Calculated properties

Compound  Symmetry  Case  measured  Functional  Remark  Result
TaNbCN  Pmm2  -  -  MACE-MPA-0 (machine-learned potential)  -  lowest optical phonon at the zone centre (negative if imaginary) 68.01 cm⁻¹
rock-salt SnTe  Fm-3m  -  band gap 0.3 eV (NaCl type)  DFT-r2SCAN  doubtful: the gap is so narrow that the bands may be crossed or inverted  calculated smallest direct gap 0.135 eV
GaB₂N₂P  Amm2  -  -  DFT-HSE06  -  calculated band gap 1.61 eV
TaMoN₂ (tantalum molybdenum nitride)  Pmm2  -  -  RPBE  -  calculated band gap 0.00 eV
Ga₄Al₂P₅Sb  Pm  on the lattice of Ga4Al2As5Sb  -  DFT-PBEsol  -  mean distance to the nearest neighbour 2.447 Å; mean distance from the P site to its 4 nearest neighbours 2.460 Å
AuMnSb (gold manganese antimonide)  F4̄3m  -  -  DFT-PBE  not the ground state  energy of formation 0.04 eV/atom
CdI2-type PtSe₂  -  -  volume 20.18 Å³/atom (diffraction)  DFT (LDA)  -  volume 19.2 Å³/atom
Mg₄As₂O₉  P3̄c1  -  -  PET-MAD-S 1.6 (machine-learned potential)  -  bulk modulus 162 GPa
intermetallic V₂Re₃CoGa₂  R3m  on the lattice of V2Mn3CoGa2  -  DFT-PBEsol  -  mean distance to the nearest neighbour 2.424 Å; mean distance from the Re site to its first shell of neighbours 2.550 Å
Ge₃CO₈  C2  -  -  DFT-PBE  doubtful  hole mass (harmonic mean over directions) 3.008 m_e
Ni3AgIn2  I4mm  -  -  SevenNet-0 (machine-learned potential)  -  volume 16.3 Å³/atom
Bi-I  -  -  density 9747 kg/m³, a = 4.55 Å (hexagonal axes)  DFT-PBE  -  density 9.416 g/cm³; mean distance to the nearest neighbour 3.107 Å; lattice constant a 4.585 Å; lattice constant c 12.14 Å; mean distance from the Bi site to its 3 nearest neighbours 3.107 Å
Zr₂CS₂  I4/mmm  -  -  r2SCAN+rVV10  -  volume 20.8 Å³/atom
Sr₂SbVO₆  Pm  -  -  SevenNet-l3i5 (machine-learned potential)  -  volume 16.2 Å³/atom
InScO₃ (indium scandium oxide)  P3m1  +1.2% biaxial strain in the (11-20) plane  -  MACE-MPA-0 (machine-learned potential)  -  energy relative to the unstrained cell 2.001 meV/atom; mean in-plane stress, positive in tension 2.182 GPa
LaNbO₄ (lanthanum niobium oxide)  P4̄m2  -  -  DFT-PBEsol  doubtful  mean electron mass 0.65 m_e
Sr₂BiTaO₆ (strontium bismuth tantalum oxide)  R3̄  -  -  DFT-PBEsol  -  energy of formation -2.61 eV/atom
SnMoS4  P-6m2  -  -  PBE0@PBE  -  calculated smallest direct gap 2.224 eV
rock salt PbTe  -  -  volume 33.90 Å³/atom (diffraction)  DFT-PBEsol  -  volume 33.2 Å³/atom
delta-NbN  -  -  -  DFT-r2SCAN  -  density of states within about 0.2 eV of the Fermi level 0.504 states/eV per atom; mean Fermi velocity 8.104 10⁵ m/s
rhombohedral V₂O₃  -  -  -  DFT (LDA)  -  net moment 0.39 μB/atom
ZrTiN2  P-6m2  started as P-6m2  -  DFT-r2SCAN  -  calculated band gap 0.00 eV
Ba₂MgNi₄Ge₄ (barium magnesium nickel germanide)  Cmcm  -  -  DFT-PBE  -  lattice constant a 10.77 Å; lattice constant b 6.979 Å; lattice constant c 11.26 Å
Li2NbSbO6  R-3  -  -  SevenNet-l3i5 (machine-learned potential)  -  bulk modulus 143 GPa
Ba₂ZnS₃ (barium zinc sulfide)  P6̄  -  -  SevenNet-0 (machine-learned potential)  -  bulk modulus 25 GPa
Au₄Pb₂P₃Sb  Cm  -  -  PET-MAD-S 1.6 (machine-learned potential)  without LO-TO splitting  top optical phonon 447 cm-1
PbAl₂HfO₆ (lead aluminum hafnium oxide)  I4̄2m  -  -  DFT-PBEsol  -  energy of formation -2.69 eV/atom
PdNi₃Si₄ (palladium nickel silicide)  Pm  -  -  DFT-PBEsol  -  volume 12.5 Å³/atom
layered hexagonal ScN  -  -3% uniaxial strain along [0001], other dimensions held  unstrained ScN (rock-salt, Fm-3m): smallest direct gap 2.1 eV  PBEsol0  -  calculated smallest direct gap 2.873 eV
ordered InAs₀.₇₅P₀.₂₅  P4̄3m  +1.5% uniaxial strain along [001]  -  DFT-PBEsol  -  energy relative to the unstrained cell 0.838 meV/atom; uniaxial stress, positive in tension 0.725 GPa
ordered Ga₀.₈Al₀.₂As  Imm2  -  -  GFN1-xTB (tight binding)  -  lowest optical phonon at the zone centre (negative if imaginary) 51.20 cm⁻¹
intermetallic LaZn  Pm3̄m  on the lattice of YZn  unstrained LaZn (B2, Pm-3m): band gap 0 eV (a metal, no gap)  DFT (LDA)  -  calculated band gap 0.00 eV